Simulation summary

We ran vdW-DF-cx on Ag2AuSn [No. 156] (+0.5% biaxial strain in the (0001) plane) and found that its mean atomic volume is 19 Å³ per atom.

When SnCoGe [No. 61] is calculated with DFT-PBE, the mean atomic volume is 19 Å³ per atom.

When ScB5N6 [No. 156] is calculated with DFT-PBE, the mean atomic volume is 7 Å³ per atom.

When SnSiS4 [No. 5] is calculated with DFT (LDA), the mean atomic volume is 25 Å³ per atom.

When MnB2 [No. 191] is calculated with DFT (r2SCAN) (remark: not the ground state; doubtful), the mean atomic volume is 8 Å³ per atom. Experiment gives MnB2 (P6/mmm) a volume of 7.92 Å³/atom (diffraction).

We ran rSCAN on body-centered cubic W and found that its mean atomic volume is 16 Å³ per atom. In experiments on it, the volume is 15.85 Å³/atom (diffraction).

We ran DFT-PBEsol on AgZn2GaO4 [No. 10] and found that its mean atomic volume is 11 Å³ per atom.

When Mg2LuB6 [Cmmm] is calculated with DFT-PBEsol, the mean atomic volume is 10 Å³ per atom.

We ran DFT-PBEsol on SnSi2Ge3 [Cc] and found that its mean atomic volume is 24 Å³ per atom.

When NiAs-type AlAs is calculated with PBEsol+D3(BJ), the mean atomic volume is 17 Å³ per atom. In the lab, AlAs (F-43m) shows a volume of 22.67 Å³/atom (diffraction).

We ran PET-OMat-S (machine-learned potential) on ReMn2Cu3Al6 [C2/m] (+1.5% uniaxial strain along [001]) and found that its mean atomic volume is 14 Å³ per atom.

We ran DFT (r2SCAN) on LaZnSbO [No. 129] and found that its mean atomic volume is 21 Å³ per atom.

We ran revPBE on CdHgSe2 [P-4m2] (+0.5% biaxial strain in the (001) plane) and found that its mean atomic volume is 32 Å³ per atom.

We ran MACE-MPA-0 (machine-learned potential) on Ni5Cu3Al4 [No. 156] and found that its mean atomic volume is 12 Å³ per atom.

When GaBAs2 [P-4m2] is calculated with DFT-PBE, the mean atomic volume is 18 Å³ per atom.

When TiGeO4 [No. 65] (+0.8% biaxial strain in the (001) plane) is calculated with rigid-ion Morse (force field), the mean atomic volume is 10 Å³ per atom.